DFT results

Within r2SCAN, AgScSSe [#166] is found to have a volume of 21.1 Å³/atom.

ScPd2Cu [I4/mmm] was studied in HSE06, where its volume equals 15.3 Å³/atom.

CdZn3Te4 [R3m] was studied in PBEsol, where its lowest optical phonon at the zone centre (negative if imaginary) equals 27.77 cm⁻¹, its mean lattice thermal conductivity at 300 K equals 6.244 W/(m K), its lattice thermal conductivity across the c axis at 300 K equals 6.790 W/(m K), its lattice thermal conductivity along the c axis at 300 K equals 5.152 W/(m K) and its mean lattice thermal conductivity at 300 K with a single isotope of each element equals 6.407 W/(m K).

Within LDA, A15 trichromium silicide is found to have a volume of 10.9 Å³/atom. Experiment gives Cr3Si (Pm-3n) a volume of 11.81 Å³/atom (diffraction).